DD-r²SCANH predicts that Rb2LiGaF6 in Fm-3m, no. 225 has a theoretical bandgap energy of 12.30 eV.

HSE06 predicts that CsBe4Bi3 in P4/mmm, no. 123 has a theoretical bandgap energy of 0.24 eV.

r2SCAN gives SrWNiAs2 in I-4m2, no. 119 a theoretical bandgap energy of 0.00 eV.

In the lab, AgGaS2 (I-42d) shows a band gap of 2.56 eV. r2SCAN predicts that tetragonal AgGaS2 has a theoretical bandgap energy of 1.49 eV.

r²SCAN+D3(BJ) gives AgCuCdSiTe4 in I-4 a theoretical bandgap energy of 0.64 eV.

HSE06 gives LiCuGeSe3 in P1, no. 1 a theoretical bandgap energy of 1.35 eV.

HSE06 predicts that Sc2NiGaO6 in R3, no. 146 has a theoretical bandgap energy of 0.00 eV.

PBEsol predicts that MgSn3C4N8 in R-3m has a theoretical bandgap energy of 0.69 eV.

r²SCAN+rVV10 gives BaZnSb2 in P4/nmm, no. 129 a theoretical bandgap energy of 0.00 eV.

PBEsol predicts that Y2TaNbSn2 in P-4m2, no. 115 has a theoretical bandgap energy of 0.00 eV.

HSE06 gives W2CoIrSi2 in R-3m, no. 166 (constrained to the W2CoNiSi2 lattice) a theoretical bandgap energy of 0.00 eV.

HSE06 predicts that CaLaGa4 in F-43m, no. 216 (constrained to the CaLaAl4 lattice) has a theoretical bandgap energy of 0.00 eV.

LDA predicts that NaC9H7O7 in P-1 (-1.5% uniaxial strain along [001]) has a theoretical bandgap energy of 3.17 eV.

r²SCAN+rVV10 gives Ge2Si2C in Imm2, no. 44 a theoretical bandgap energy of 0.00 eV.

HSE06@PBE gives LiF2H in R-3m, no. 166 a theoretical bandgap energy of 10.53 eV.

BLYP predicts that KCaPO4 in P21/c has a theoretical bandgap energy of 4.17 eV.

DD-RSH-CAM predicts that AlSCl in P2_1/m, no. 11 has a theoretical bandgap energy of 6.22 eV.

In the lab, TaIrGe (cubic half-Heusler (LiAlSi-type), F-43m) shows a band gap of 1.64 eV (ceramic, 300 K, UV-vis diffuse reflectance). PBEsol predicts that TaIrGe in P4/nmm, no. 129 has a theoretical bandgap energy of 0.00 eV.

MS-B86bl gives Mg2CuGaSe4 in I-4, no. 82 (at a pressure of 6 GPa) a theoretical bandgap energy of 1.67 eV.

r²SCAN+D3(BJ) gives Hf2NbS3Te3 in P3m1, no. 156 a theoretical bandgap energy of 0.00 eV.

Experimentally, PdS2 (Pbca) has a band gap of 0.8 eV (powder, upper end of quoted experimental range 0.7-0.8 eV). WC predicts that PdS2 in Pnnm, no. 58 has a theoretical bandgap energy of 0.00 eV.

HSE06 gives Ge3Sn8C in P3m1, no. 156 ((0001) biaxial strain, ε = -3%) a theoretical bandgap energy of 0.00 eV.

PBEsol+DMFT gives BaPbTiNbO6 in I4/mmm a theoretical bandgap energy of 0.00 eV.

HSE06 predicts that CaFe2B2 in I4/mmm has a theoretical bandgap energy of 0.00 eV.

PBEsol0 gives C3H5NTe2 in P-1, no. 2 (at a pressure of 4 GPa) a theoretical bandgap energy of 2.63 eV.

HSE06 gives TiNb5NiPt in Pmm2, no. 25 ((100) biaxial strain, ε = -1.5%) a theoretical bandgap energy of 0.00 eV.

SCAN+rVV10 gives PbHfSiO5 in C2/c, no. 15 ((100) biaxial strain, ε = -1.5%) a theoretical bandgap energy of 3.73 eV.

rVV10 gives VHf3S7Se in P3m1, no. 156 a theoretical bandgap energy of 0.00 eV.

GW (G0W0 from HSE06) gives RuO4 in I-42m a theoretical bandgap energy of 5.92 eV.

HSE06 predicts that Mg2Cd3S5 in I-4m2 has a theoretical bandgap energy of 2.87 eV.

HSEsol gives Sr2AgO2I in R-3m, no. 166 a theoretical bandgap energy of 3.68 eV.

WC gives MgZnHfO4 in Cm, no. 8 a theoretical bandgap energy of 3.24 eV.